[rev-vdW-DF2] ordered HfS₁.₇₅Se₀.₂₅ (P3m1): volume = 22.6 Å³ per atom
[PBEsol] LaZn₃Si₂ (P6/mmm): volume = 17.7 Å³ per atom
[PET-OMAD-S (machine-learned potential)] TiVGe₂Si₂ (F222), +0.8% axial strain in the [100] direction: volume = 14.1 Å³ per atom
[r2SCAN] RuCo₃PtSi₁₀ (Imm2): volume = 13.6 Å³ per atom
[GFN1-xTB (tight binding)] B3 AlP, under biaxial strain of +1% in the (001) plane: volume = 21.7 Å³ per atom
[r2SCAN] TaNbW2 (F-43m), at 6 GPa: volume = 16.4 Å³ per atom
[EAM (force field)] Pt2CuAl (P4/mmm), +2.4% uniaxial strain along [001] (remark: doubtful: it relaxed to a cell whose proportions differ from the given one's by over 8%): volume = 14.1 Å³ per atom
[RPBE] cubic SrTiO3 (Pm-3m), +1% biaxial strain in the (111) plane: volume = 12.7 Å³ per atom; vs expt.: unstrained SrTiO3 (Pm-3m): volume = 11.91 Å³/atom (diffraction)